Calculated properties

Calculations on Cu2MnZrS4 (Fmm2) with HSE yield an orientationally averaged effective hole mass (harmonic average) of 1.449 m₀ and a largest atomic spin magnetic moment of 4.443 μB. Calculations on BaZnOSe (P3m1) with HSE yield a computed bandgap energy of 2.97 eV. Calculations on KNbO2 (R3m) with r²SCAN yield a formation energy per atom of -2.34 eV/atom. With DFT-LDA, we obtain for Mo4Se5STe2 (P1) an orientationally averaged effective hole mass (harmonic average) of 1.066 m₀. With GGA-PBEsol, we obtain for Ca2HfNbN4 (P2/m) an average DOS within approximately ±0.2 eV of the Fermi level of 0.212 states/eV per atom, a VRH shear modulus G of 146.5 GPa, a polycrystalline Young's modulus (Hill) of 350.9 GPa, a Poisson's ratio (Voigt–Reuss–Hill average) of 0.198, a polycrystalline longitudinal sound velocity of 7.501 km s⁻¹ and a polycrystalline transverse sound velocity of 4.605 km s⁻¹. With r²SCAN, we obtain for Ba4PdPt3Te4 (C2) a cell volume per atom of 29.3 Å³ per atom. With PET-OMAD-S (machine-learned potential), we obtain for Ba6S5Te (C2/m) a cell volume per atom of 33.5 Å³ per atom. Calculations on RbCsI2O6 (Pm) with HSE yield a cell volume per atom of 20.1 Å³ per atom. Calculations on Rb2O (P63/mmc) with SCAN+rVV10 (remark: doubtful: it relaxed to a cell whose proportions differ from the given one's by over 8%) yield a formation energy per atom of -1.08 eV/atom. In the lab, Rb2O (Fm-3m) shows a formation enthalpy of -78.9 kcal/mol, or -1.14 eV/atom (marked doubtful in source). With mBJ, we obtain for K5AuO2Te (P4/mmm) a computed minimum direct energy gap of 3.218 eV. Calculations on PdAgZn (I4mm) with r2SCAN+rVV10 yield an average DOS within approximately ±0.2 eV of the Fermi level of 0.290 states/eV per atom and an average Fermi velocity of 8.868 10⁵ m/s. Calculations on Ta3Pd2 (I4/mmm) (under biaxial strain of -1% in the (001) plane) with EAM (force field) (remark: without LO-TO splitting) yield a top zone-centre optical mode of 164 cm^-1. Calculations on shirokshinite (KNaMg2Si4O10F2) (uniaxial strain ε = -3% along [100]) with r²SCAN yield a total (electronic + ionic) dielectric constant of 6.1. With HSE06@PBE, we obtain for GaAl2P3 (P3m1) (uniaxial strain ε = +1% along [0001]) a computed minimum direct energy gap of 2.989 eV. Calculations on Cs2AgPBr6 (Fm-3m) with r²SCAN yield a cell volume per atom of 31.9 Å³ per atom. Calculations on BaCaAs2 (P-6m2) (uniaxial strain ε = +2% along [1-100]) with DFT-LDA yield a cell volume per atom of 29.6 Å³ per atom. Calculations on BaPbI (R-3m) (uniaxial [11-20] strain of +3%, laterally clamped) with r2SCAN+rVV10 yield a strain energy E_s of 4.246 meV per atom and a σ_uniaxial (tensile > 0) of 1.015 GPa. Calculations on TlAlPAs (P-4m2) with SCAN (remark: doubtful: it includes the strain energy of another functional's geometry) yield a formation energy per atom of -0.24 eV/atom. Calculations on Pd5ZnSe (P4/mmm) with DFT-LDA yield an average DOS within approximately ±0.2 eV of the Fermi level of 0.275 states/eV per atom. Calculations on Ta2ZrN3 (P63/mmc) with PET-MAD-S 1.6 (machine-learned potential) yield a VRH shear modulus G of 168.3 GPa, a polycrystalline Young's modulus (Hill) of 411.9 GPa, a single-crystal elastic constant C11 of 411.9 GPa, a single-crystal elastic constant C12 of 105.8 GPa, a single-crystal elastic constant C13 of 182.7 GPa and a single-crystal elastic constant C33 of 502.3 GPa. With PET-OMAD-S (machine-learned potential), we obtain for chalcopyrite AgAlTe2 a bulk modulus B of 47 GPa. With r²SCAN, we obtain for La4Pt2Zn3Ag3 (Fmm2) a formation energy per atom of -0.63 eV/atom. Calculations on AgCuIn2S2Te2 (C2) with GGA-PBEsol yield a computed bandgap energy of 0.00 eV. Calculations on In2GaBi3 (I-4m2) with DFT-LDA yield an average DOS within approximately ±0.2 eV of the Fermi level of 0.098 states/eV per atom. With r²SCAN, we obtain for NiGe2 (I4/mcm) an average DOS within approximately ±0.2 eV of the Fermi level of 0.437 states/eV per atom, an isotropically averaged Drude plasma energy of 5.622 eV, a Drude plasma frequency for light polarized in the basal plane of 5.787 eV, a Drude plasma frequency for light polarized along c of 5.276 eV, a (ρλ)_avg over directions of 10.42 10⁻¹⁶ Ω m² and a basal-plane ρλ of 9.957 10⁻¹⁶ Ω m². Calculations on NbWSiC3 (P3m1) (-1.6% biaxial strain in the (10-10) plane) with PET-OMat-S (machine-learned potential) yield a cell volume per atom of 12.4 Å³ per atom. With GFN1-xTB (tight binding), we obtain for zinc-blende SnGe a cell volume per atom of 28.3 Å³ per atom. Calculations on zinc-blende AlAs (under biaxial strain of -0.75% in the (110) plane) with r²SCAN (remark: without LO-TO splitting) yield a top zone-centre optical mode of 364 cm^-1. As measured, unstrained AlAs (zinc blende, F-43m) has a highest zone-centre phonon of 363 cm⁻¹ (Raman). Calculations on Sn3Ge3Si2 (R3m) with PET-OMAD-S (machine-learned potential) yield a formation energy per atom of 0.13 eV/atom. With HSE, we obtain for W2TaSi2C5 (P3m1) a computed bandgap energy of 0.00 eV. With DFT-LDA, we obtain for CsAg2Cl3 (Immm) a formation energy per atom of -1.09 eV/atom. Calculations on HgBe3S3Se (R3m) (uniaxial strain ε = -2% along [11-20]) with r²SCAN (remark: without LO-TO splitting) yield a top zone-centre optical mode of 648 cm^-1.